Computed values

Task: estimate the DFT-r2SCAN result for Y₃C₂ [C2/m, monoclinic].
Answer: volume 20.5 Å³ per atom

Task: estimate the DFT-r2SCAN result for Fe₈Co₂Si [C2/m, monoclinic].
Answer: net magnetic moment 2.18 μB per atom

Q: What does DFT-HSE06 give for monoclinic Li₂TiO₃ (temperature: 300)?
A: The lattice thermal conductivity in its best direction at 300 K by the Boltzmann equation in HSE06 is 3.18 W/(m K), the mean lattice thermal conductivity with one isotope of each element at 300 K by the Boltzmann equation in HSE06 is 2.73 W/(m K), the share of the heat-carrying phonons' scattering that is by four-phonon collisions at 300 K by the Boltzmann equation in HSE06 is 27.8 %, the free path beyond which half of the heat is carried at 300 K by the Boltzmann equation in HSE06 is 6.0 nm, the lattice thermal conductivity along a at 300 K by the Boltzmann equation in HSE06 is 2.92 W/(m K) and the lattice thermal conductivity along b at 300 K by the Boltzmann equation in HSE06 is 3.18 W/(m K).
In experiments on Li2TiO3 (C2/c), the thermal conductivity is 3 W/(m K) (polycrystal, 300 K, laser flash diffusivity and heat capacity).

Q: What does DFT-PBEsol give for RbPO₂F₂ [Pnma, orthorhombic]?
A: The volume is 17.4 Å³ per atom.
Measurements on RbPO2F2 (Pnma) find a volume of 17.12 Å³/atom (diffraction).